[GW (G₀W₀@PBE)] wurtzite cadmium telluride: calculated Eg^dir = 1.260 eV [lab value: CdTe (P63mc): band gap = 1.47 eV (film, UV-Vis absorption)]
[DFT (PBE)] cobalt diantimonide (No. 58): calculated energy gap = 0.00 eV [lab value: CoSb2 (P21/c): band gap = 0.17 eV (thermal gap)]